DFT results

| formula | symmetry | case | experiment | method | remark | result |
|---|---|---|---|---|---|---|
| Ti2NbNi | Cmmm, No. 65 | - | - | r2SCAN | - | density of states within about 0.4 eV of the Fermi level 1.103 states/eV per atom; highest zone-centre vibration of the computed cell 272.6 cm⁻¹ |
| Sr2Au2BiSb | P-4m2 | - | - | HSE06 | - | density of states within about 0.4 eV of the Fermi level 0.051 states/eV per atom; energy of mixing from SrAuBi and SrAuSb in the F-43m structure 1.938 meV/atom |
| SiSe2 | Pa-3, No. 205 | - | - | PBEsol | - | density of states within about 0.4 eV of the Fermi level 0.413 states/eV per atom |
| Ga4AsBi3 | I-42m | - | - | vdW-DF3-opt2 | - | density of states within about 0.4 eV of the Fermi level 0.117 states/eV per atom |
| In | Cmcm, No. 63 | - | In (I4/mmm): plasma energy 10.9 eV (unrestricted Drude plus two-Lorentz fit) | optB88-vdW | - | density of states within about 0.4 eV of the Fermi level 0.479 states/eV per atom; Drude plasma energy (mean over directions) 9.066 eV; resistivity times mean free path, ρλ (mean over directions) 8.342 10⁻¹⁶ Ω m² |
| Cu6Ag2Ge | Imm2, No. 44 | - | - | optB88-vdW | - | density of states within about 0.4 eV of the Fermi level 0.288 states/eV per atom |
| CdTi2C | Cm | - | - | r2SCAN | - | density of states within about 0.4 eV of the Fermi level 0.626 states/eV per atom; highest zone-centre vibration of the computed cell 662.6 cm⁻¹ |
| InGeSb | P3m1, No. 156 | - | - | revTPSS | - | density of states within about 0.4 eV of the Fermi level 0.362 states/eV per atom |
| Pt2Ni2AgIrAl6 | I4mm | - | - | PBEsol | - | density of states within about 0.4 eV of the Fermi level 0.338 states/eV per atom; shear modulus (Hill average) 56.69 GPa; Young's modulus (Hill average) 154.1 GPa; highest zone-centre vibration of the computed cell 365.9 cm⁻¹; Poisson's ratio (Hill average) 0.359; longitudinal speed of sound in a polycrystal 5.093 km/s |
| RhCdIn | Imma | - | - | AM05 | - | density of states within about 0.4 eV of the Fermi level 0.347 states/eV per atom; highest zone-centre vibration of the computed cell 240.3 cm⁻¹; energy of mixing from RhIn2 and RhCd2 in the I4/mcm structure -52.04 meV/atom |
| VNi5 | Cmmm, No. 65 | - | - | r2SCAN | doubtful: the cells may be in different spin or electronic states, so their differences needn't come from the stated change | density of states within about 0.4 eV of the Fermi level 1.085 states/eV per atom; highest zone-centre vibration of the computed cell 300.4 cm⁻¹ |
| YLuSbTe | C2/m | - | - | GAM | - | density of states within about 0.4 eV of the Fermi level 0.405 states/eV per atom; energy of mixing from Y2SbTe and Lu2SbTe in the R-3m structure -1.476 meV/atom |
| magnetite (Fe3O4) | Fd-3m, No. 227 | at 5 GPa | - | PBEsol | - | density of states within about 0.4 eV of the Fermi level 0.843 states/eV per atom; spin polarisation near the Fermi level -93.05 % |
| Ti2Mo2S5Te3 | P3m1 | +0.75% uniaxial strain along [1-100] | - | LDA | - | density of states within about 0.4 eV of the Fermi level 0.483 states/eV per atom |
| VMnAs | P4/nmm, No. 129 | - | - | PBEsol | - | density of states within about 0.4 eV of the Fermi level 0.756 states/eV per atom; largest spin moment on one atom 2.845 μB |
| NiAuSn4 | P4/mmm | - | - | r2SCAN | - | density of states within about 0.4 eV of the Fermi level 0.424 states/eV per atom; highest zone-centre vibration of the computed cell 163.6 cm⁻¹ |
| MnP-type ZrTe | - | - | - | LDA | - | density of states within about 0.4 eV of the Fermi level 0.484 states/eV per atom |
| Zr4W4Al3Ga | Amm2, No. 38 | - | - | PBEsol | - | density of states within about 0.4 eV of the Fermi level 0.491 states/eV per atom |
| SrPdMnSiGe | C2, No. 5 | - | - | HSE06 | - | density of states within about 0.4 eV of the Fermi level 0.343 states/eV per atom; spin polarisation near the Fermi level 15.17 %; largest spin moment on one atom 4.227 μB |
| VMoS3Se | P1, No. 1 | - | - | HSE06+D3(BJ) | - | density of states within about 0.4 eV of the Fermi level 0.322 states/eV per atom |
| BaIrRhB2 | F222 | - | - | optB88-vdW | - | density of states within about 0.4 eV of the Fermi level 0.275 states/eV per atom |
| In6N3PAs2 | P31m | at 2 GPa | - | OFR2 | - | density of states within about 0.4 eV of the Fermi level 0.140 states/eV per atom |
| Ti3AlC2 MAX phase | - | - | - | LDA | - | density of states within about 0.4 eV of the Fermi level 0.327 states/eV per atom |
| ZrTe2Cl2 | C2/m, No. 12 | - | - | LDA | - | density of states within about 0.4 eV of the Fermi level 0.199 states/eV per atom |